[HSE06 hybrid DFT] Bi6SnSe10 in R-3m: calculated band gap = 0.74 eV
[r2SCAN meta-GGA] RbLu(NH2)4 in C2/c: mean Bader charge (Rb) = 0.84 e, mean Bader charge (Lu) = 2.18 e, mean Bader charge (N) = -1.38 e, mean Bader charge (H) = 0.31 e
[r²SCAN+rVV10] C12H10N2O3 in P-1: volume = 9.4 Å³ per atom
[r2SCAN meta-GGA] Fe2As in P4/nmm: shear modulus = 33.5 GPa, Young's modulus = 91.0 GPa, Poisson ratio = 0.36, density = 7.39 g/cm³, hydrostatic bulk modulus = 105 GPa, universal anisotropy index = 0.69 [measured: bulk modulus = 168.6 GPa (high-pressure synchrotron X-ray diffraction)]
[r²SCAN+rVV10] CaSnSb in P4/nmm: permittivity at 633 nm (ε1) = 5.3, permittivity at 633 nm (ε2) = 10
[r²SCAN+U] FeSe2O5 in Pbcn: mean Bader charge (Fe) = 1.56 e, mean Bader charge (Se) = 2.09 e, mean Bader charge (O) = -1.15 e
[r2SCAN meta-GGA] Y5Cu4Ag in P4/mmm: volume = 21.4 Å³ per atom
[r²SCAN+SOC] RaPb(BO3)2 in R-3: valence spin splitting = 0.00 meV, valence spin splitting coefficient α = 0.00 eV Å, conduction spin splitting = 0.00 meV, conduction spin splitting coefficient α = 0.00 eV Å
[r2SCAN meta-GGA] AcAlSeO6 in P312: hole mass (in the ab plane) = 3.0 m_e, hole mass (along c) = 3.0 m_e
[r2SCAN meta-GGA] NaNpTiO5 in C2/c: energy above hull = 79 meV/atom, cohesive energy = 6.08 eV/atom, density = 5.07 g/cm³, formation energy with spin-orbit coupling = -3.058 eV/atom
[r2SCAN meta-GGA] SrCuZn in P-6m2: field gradient Vzz (Sr) = -3.48 ×10²¹ V/m², field gradient's asymmetry (Sr) = 0.00, quadrupole coupling size (Sr) = 25.7 MHz, highest NQR line (Sr) = 4.28 MHz, field gradient Vzz (Cu) = 3.74 ×10²¹ V/m², field gradient's asymmetry (Cu) = 0.00
[r2SCAN meta-GGA] GdPt3 in Pm-3m: interband ε2 (0.5 eV) = 20, interband ε2 (0.75 eV) = 16, interband ε2 (1 eV) = 11, interband ε2 (1.25 eV) = 8.0, interband ε2 (1.5 eV) = 16, interband ε2 (2 eV) = 17